crystal	symmetry	system	method	result	experimental value
PtCuAlAs	Pmn21	-	PBE	N(E) within ~0.2 eV of EF 0.331 states/eV per atom	-
potassium lutetium titanium oxide KLuTi2O6	#38	-	r2SCAN	electron effective mass m* 1.54 m_0	-
B2 TaRu	Pm-3m	-	PBEsol	mass per unit volume 15.11 g/cm³; ⟨dNN⟩ 2.720 Å; lattice parameter a 3.141 Å; mean Ta-site bond distance (CN = 8) 2.720 Å	a = 3.187 Å (diffraction); TaRu (L1_0, P4/mmm): density = 14.83 g/cm³
LaHg2	P6/mmm	-3% biaxial strain in the (0001) plane	AM05	N(E) within ~0.2 eV of EF 0.871 states/eV per atom; average Fermi velocity 4.247 10⁵ m/s; mean in-plane normal stress in the tension-positive convention -6.739 GPa	-
GaAl3P2Sb2	#115	(001) biaxial strain, ε∥ = +3%, ε⊥ = 0	r2SCAN+D3(BJ)	electron effective mass m* 0.21 m_0	-
WAg	Pm-3m	-	PBE	N(E) within ~0.2 eV of EF 1.300 states/eV per atom; average Fermi velocity 3.638 10⁵ m/s	-
zincblende AlP	#216	-	GFN1-xTB (tight binding)	theoretical Vickers hardness (Hv, empirical model) 5.721 GPa; polycrystalline longitudinal sound velocity 7.316 km/s; polycrystalline transverse sound velocity 4.115 km/s; ΘD (elastic) 490.2 K	Knoop hardness = 500 kgf/mm², or 4.9 GPa (zincblende), Debye temperature = 687 K (300 K)
Pt2Pd2GeSn	#47	-	PBEsol	E_f -0.4 eV atom⁻¹	-